2H-vanadium disulfide (space group P6_3/mmc) by DFT-HSE06 -> theoretical least direct gap 0.93 eV
Cs3KLi2O8P2 (space group P1) by DFT-r2SCAN -> shear modulus 24 GPa, Young's modulus 63 GPa
Au3La3Sb4 (space group I-43d) by DFT-r2SCAN -> volume 26.6 Å³ per atom
silver pyrosulfate (space group C2/c) by r²SCAN+rVV10 -> formation energy -1.12 eV per atom
KO12Sb2Tl3V2 (space group Pm) by r²SCAN+rVV10 -> net magnetic moment 0.00 μB per atom
B5CK (space group P4mm), (101) surface plane by DFT-r2SCAN (remark: may be polar) -> surface energy 2.24 J/m²
HHg2MgMn2Rh4 (space group I4/mmm) by DFT-r2SCAN -> energy above competing phases 55 meV/atom, states at Fermi level 0.56 per eV per atom
Nb4O10Rb (space group P-1) by DFT-r2SCAN -> bulk modulus 38 GPa
aluminum orthoborate (space group C2/c) by r²SCAN+rVV10 -> volume 7.4 Å³ per atom [experiment: AlBO3 (R-3c): volume = 7.91 Å³/atom (diffraction)]
Ge9Sn (space group I-4m2) by r²SCAN+rVV10 -> net magnetic moment 0.00 μB per atom
MgRhGa2 (space group Cmcm), (111) surface by DFT-r2SCAN -> surface energy 1.14 J/m²
Co2CrPt4 (space group C2/m) by DFT-r2SCAN -> shear modulus 102 GPa, Young's modulus 263 GPa